Al2Ga2PAs2Sb [Cm] / MACE-MPA-0 (machine-learned potential) / formation energy -0.35 eV/atom
TiTaCAl [No. 160] / optB88-vdW (remark: doubtful: it includes the strain energy of another functional's geometry) / formation energy -0.64 eV/atom
Cs2PtH6 [No. 225] / PET-OMat-S (machine-learned potential) / formation energy -0.42 eV/atom
MnHgSeTe [P3m1] / PBEsol (remark: not the ground state) / formation energy -0.07 eV/atom
Zn2SiGeP4 [I-4] / revPBE / formation energy -0.28 eV/atom
monoclinic InGaO3 / PBE / formation energy -1.72 eV/atom
willemite-II Si3N4 / PBEsol (remark: doubtful: it includes the strain energy of another functional's geometry) / formation energy -1.09 eV/atom [observed: Si3N4 (P63): formation enthalpy -828 kJ/mol, or -1.226 eV/atom (powder, 298.15 K, fluorine combustion calorimetry)]
InGaSe2 [No. 160], ultrathin sheet, 1L / PET-OMat-S+D3(BJ) (machine-learned potential) / formation energy -0.44 eV/atom
TiNb2N3 [Cmcm] / r²SCAN+SOC (remark: doubtful: it includes the strain energy of another functional's geometry) / formation energy -1.47 eV/atom
WMo3S8 [Pm] / LDA (remark: doubtful: it includes the strain energy of another functional's geometry) / formation energy -1.09 eV/atom
GaTaC2 [No. 160] / PBE / formation energy 0.27 eV/atom
Ga3P2Sb [No. 44] / PBEsol (remark: doubtful: it includes the strain energy of another functional's geometry) / formation energy -0.26 eV/atom
V3B4 [No. 71] / PBE (remark: doubtful: it includes the strain energy of another functional's geometry) / formation energy -0.82 eV/atom [observed: formation enthalpy -486.6 kJ/mol, or -0.72047 eV/atom (298 K)]
CrFeTe2 [No. 164] / AM05 (remark: doubtful: it includes the strain energy of another functional's geometry) / formation energy 0.03 eV/atom
CoNi2Si6 [P-3m1] / PBE (remark: doubtful: it includes the strain energy of another functional's geometry) / formation energy -0.36 eV/atom
InBiPCl [No. 160], ultrathin sheet, 1L / LDA (remark: doubtful: it includes the strain energy of another functional's geometry) / formation energy -0.30 eV/atom
Sn2GeSeTe2 [No. 8] / LDA (remark: doubtful: it includes the strain energy of another functional's geometry) / formation energy -0.23 eV/atom
HfZrO4 [No. 88] / LDA (remark: doubtful: it includes the strain energy of another functional's geometry) / formation energy -3.95 eV/atom
BN [P-6m2], sheet, 1 layer / PET-MAD-S 1.6 (machine-learned potential) (remark: doubtful: it includes the strain energy of another functional's geometry) / formation energy -1.40 eV/atom
RuNi [No. 166] / SevenNet-l3i5 (machine-learned potential) / formation energy 0.16 eV/atom
CuSn4AuBi4 [C2] / PBEsol (remark: doubtful: it includes the strain energy of another functional's geometry) / formation energy 0.00 eV/atom
SiGe3N4O2 [No. 1] / LDA (remark: doubtful: it includes the strain energy of another functional's geometry) / formation energy -1.13 eV/atom
Ba10InAl10Bi [Pmm2] / r²SCAN+rVV10 / formation energy -0.45 eV/atom
K3NaTeSeO6 [P3] / PBEsol / formation energy -1.53 eV/atom
Na8Tl2ClF7Br2 [No. 6] / BLYP (remark: doubtful: it includes the strain energy of another functional's geometry) / formation energy -2.33 eV/atom
In2SeS [No. 156] / PBE+D4 (remark: doubtful: it includes the strain energy of another functional's geometry) / formation energy -0.53 eV/atom
TiPtSTe3 [Pm], sheet, 1 layer / PET-MAD-S 1.6 (machine-learned potential) (remark: doubtful: it includes the strain energy of another functional's geometry) / formation energy -0.71 eV/atom
Y3AlO6 [No. 36] / r2SCAN / formation energy -3.80 eV/atom
GaAl3O6 [No. 146] / RPBE (remark: doubtful: it includes the strain energy of another functional's geometry) / formation energy -2.44 eV/atom
BiSbTe3 [Cm], sheet, 1 layer / PET-OMat-S (machine-learned potential) (remark: doubtful: it includes the strain energy of another functional's geometry) / formation energy -0.07 eV/atom
Al2Ga2Te2SeS, ultrathin sheet / LDA (remark: doubtful: it includes the strain energy of another functional's geometry) / formation energy -0.46 eV/atom
GeSb2Te4 [No. 160], ultrathin sheet, 1L / vdW-DF2 (remark: doubtful: it includes the strain energy of another functional's geometry) / formation energy 0.04 eV/atom